With DFT (PBEsol), we obtain for tetragonal barium metatitanate [P4mm, tetragonal] (uniaxial strain ∥ [100]: +1%, transverse dimensions constant) a calculated min. direct gap of 2.183 eV. Measurements on unstrained BaTiO3 (tetragonal, P4mm) find a smallest direct gap of 3.05 eV (single crystal, 298 K, from k^2 extrapolation, optical absorption edge).

Calculations on In5BN6 [P3m1, trigonal] with HSEsol yield a calculated min. direct gap of 0.767 eV.

Calculations on Pb3Hf2SnO9 [Pm] (on the lattice of Pb3Ti2SnO9) with hybrid DFT (HSE06) yield a calculated min. direct gap of 3.761 eV.

With BLYP+D3(BJ), we obtain for B3N2P [Imm2, orthorhombic] (+1.6% [100] uniaxial strain) a calculated min. direct gap of 1.366 eV.

Calculations on K4AgAuBi2 [C2/m, monoclinic] (-1% biaxial strain parallel to (100)) with LAK yield a calculated min. direct gap of 1.353 eV.

With DFT (r2SCAN), we obtain for an atomically thin sheet of tungsten(IV) selenide (WSe2) a calculated min. direct gap of 1.643 eV.

With DFT (r2SCAN), we obtain for hexagonal boron nitride (-2% biaxial strain parallel to (0001)) a calculated min. direct gap of 4.298 eV. In the lab, BN (hexagonal (layered), P63/mmc) shows a smallest direct gap of 6.42 eV (film, 300 K, photocurrent excitation spectroscopy).

With DFT (r2SCAN), we obtain for SrAl2HfO6 [R32, rhombohedral] (at 1.5 GPa) a calculated min. direct gap of 4.401 eV.

With HSE06@PBE, we obtain for MgTeO [R3, rhombohedral] a calculated min. direct gap of 1.024 eV.

Calculations on Na2Ge2Se5 [Cmcm, orthorhombic] (uniaxial strain ∥ [010]: -2.4%, transverse dimensions constant) with DFT (PBEsol) yield a calculated min. direct gap of 1.507 eV.

With PBE0@PBE, we obtain for tungstia (WO3) [Pm-3m, cubic] (+1% biaxial strain parallel to (110)) a calculated min. direct gap of 3.723 eV. Experiment gives unstrained WO3 (P21/c) a smallest direct gap of 3.5 eV (direct optical gap, photoelectrochemical).

With DFT (LDA), we obtain for Zn3S2Te [P3m1, trigonal] (-1% biaxial strain parallel to (0001)) a calculated min. direct gap of 0.178 eV.

Calculations on Lu2O3 [R-3c] with TPSS (remark: doubtful: the result may have an error that comes from the set-up or the analysis) yield a calculated min. direct gap of 4.063 eV. Experimentally, Lu2O3 (Ia-3) has a band gap of 5.5 eV (optical edge).

With mBJ, we obtain for zinc germanium dinitride (ZnGeN2) [R3m, rhombohedral] (remark: doubtful: the gap is so narrow that the bands may be crossed or inverted) a calculated min. direct gap of 0.045 eV. As measured, ZnGeN2 (beta-NaFeO2-type orthorhombic, Pna21) has a band gap of 3.4 eV (powder, UV-vis diffuse reflectance).

With DFT (LDA), we obtain for BiSbS2I2 [Pmn2_1, orthorhombic] (uniaxial strain ∥ [100]: +1.5%, transverse dimensions constant) a calculated min. direct gap of 1.525 eV.

Calculations on cubic SrTiO3 [Pm-3m] (+2.4% biaxial strain in the (110) plane) with DFT (PBEsol) yield a calculated min. direct gap of 1.933 eV. In the lab, unstrained SrTiO3 (cubic perovskite, Pm-3m) shows a smallest direct gap of 3.75 eV.

With GW (G0W0@PBE), we obtain for LiAlF4 [P-43m] a calculated min. direct gap of 11.94 eV.

With PBE0@PBE, we obtain for CsCa4AsO3 [P-6m2] a calculated min. direct gap of 3.332 eV.

With HSE03, we obtain for HfSi2O6 [C2, monoclinic] (in the unit cell of TiSi2O6) a calculated min. direct gap of 6.760 eV.

With vdW-DF-cx, we obtain for Sr2TiSnO6 [P4/mmm, tetragonal] a calculated min. direct gap of 3.072 eV.

With PBE0@PBE, we obtain for Pb2CdCl6 [P3m1, trigonal] a calculated min. direct gap of 4.520 eV.

With MS2, we obtain for GeSnO3 [Pm-3m, cubic] (in the unit cell of GeTiO3) a calculated min. direct gap of 2.509 eV.

Calculations on InAlPSb [P3m1] with hybrid DFT (HSE06) yield a calculated min. direct gap of 0.589 eV.

With GW (G0W0@PBE), we obtain for SrMgGe [F-43m, cubic] a calculated min. direct gap of 1.270 eV.